Calculations on an Al_{i} center in Al4GeO8 (C2/m) with r2SCAN, against HSE06's band edges yield a donor ionization energy of 1.28 eV, a defect acceptor level above the valence band edge of 4.66 eV and a deepest defect level measured from the nearest band edge of 2.26 eV.
Calculations on KGdTe2 (R-3m) with HSE06 hybrid DFT yield a computed energy gap of 1.9 eV.
With r2SCAN+rVV10, we obtain for MgRuB (Fddd) a volume of 13 A^3/atom.
With r2SCAN+rVV10, we obtain for AlSb2Se2Cl4 (P-1) a formation energy per atom of -1.1 eV atom⁻¹.
With r2SCAN+rVV10, we obtain for Eu7Er8YTe16 (R-3m) a ρ of 7.79 g/cm3, a ΔE vs. competing phases of 6 meV/atom and an electronic density of states at the Fermi level N(E_F) of 0.43 per eV per atom.
Calculations on gudmundite (FeSbS) with HSE06 hybrid DFT yield a computed energy gap of 1.3 eV.
With r2SCAN+rVV10, we obtain for Y6SbSe4 (Cmcm) a net magnetic moment μ of 0.0 μ_B/atom.
Calculations on Pt2Ag3 (R-3m) with r2SCAN+rVV10 yield a ρ of 14.84 g/cm3, a ΔE vs. competing phases of 1 meV/atom, a cohesion energy of 4.38 eV atom⁻¹ and an electronic density of states at the Fermi level N(E_F) of 0.36 per eV per atom.
Calculations on YAu2 (110) (I4/mmm) with r2SCAN meta-GGA yield an E_ads(O) from r2SCAN of 0.163 eV, an OOH adsorption energy (r2SCAN) of 2.21 eV and an atomic oxygen adsorption energy minus OOH adsorption energy from the r²SCAN meta-GGA of -2.05 eV.
Calculations on PdSO3 (C2/m) with G0W0 with spin-orbit coupling yield a computed energy gap of 2.6 eV.
Calculations on Nb2MoO6 (P-31m) with r2SCAN+rVV10 yield a ρ of 6.02 g/cm3, a ΔE vs. competing phases of 115 meV/atom and a cohesion energy of 6.60 eV atom⁻¹.
With an optimally tuned hybrid with spin-orbit coupling, we obtain for Ba2Sc2O5 (Pbam) a computed energy gap of 4.9 eV.
With HSEsol, we obtain for SrGeO3 (Pm-3m) a net magnetic moment μ of 0.0 μ_B/atom.
Calculations on CaFe2P2 (I4/mmm) (no spin) with r2SCAN+rVV10 yield a formation energy per atom of -0.7 eV atom⁻¹.
With a learned potential, in random cells that it relaxed and DFT didn't, we obtain for Zr2Se3S3 (Pm) (pair: S Se) a MLIP ordering energy (MLIP-relaxed cells, no DFT relaxation) of -19 meV/atom.
With r2SCAN meta-GGA, we obtain for Co20Ga3B6 (Fm-3m) a volume of 10 A^3/atom.
Calculations on Ag2HgGeTe3Se (Cm) with r2SCAN+rVV10 yield a shear elastic modulus of 12 GPa and a Young's modulus of elasticity of 32 GPa.
With r2SCAN meta-GGA, we obtain for Ca4Mg3H14 (11-22) (P-62m) a surface energy of 0.7 J/m^2.
With r2SCAN+rVV10, we obtain for beta-La (311) a work function Φ of 3.0 eV. In the lab, La (P63/mmc) shows a work function of 3.5 eV (photoelectric measurement).
With r2SCAN meta-GGA, we obtain for CrNi9Ge2 (P4/mmm) (remark: the magnetic order is undecided) a maximum local magnetic moment of 2.27 μB, a spontaneous magnetization of 0.17 T, an abs(P(E_F)) of 42 % and an energy of the lowest non-ferromagnetic order relative to the ferromagnetic state of 1 meV per magnetic atom.
Calculations on Pb2SnO4 (P4_2/mbc) with the study of doping limits (r2SCAN, against HSE06's band edges) yield a depth of the n-type pinning level below the bottom of the conduction band of -0.10 eV and a p-type pinning energy relative to the VBM of 0.13 eV.
Calculations on a H_{i} center in NaNbS2 (P6_3/mmc) with the study of a defect (r2SCAN+rVV10, against HSE06's band edges) yield a defect formation energy E_f (E_F at midgap, most favorable chemical potentials) of 1.56 eV.
Calculations on TiRhAs (Pnma) with r2SCAN meta-GGA yield a formation energy per atom of -1.0 eV atom⁻¹.
Calculations on ThOSe (P4/nmm) with r2SCAN meta-GGA yield a shear elastic modulus of 64 GPa and a Young's modulus of elasticity of 163 GPa.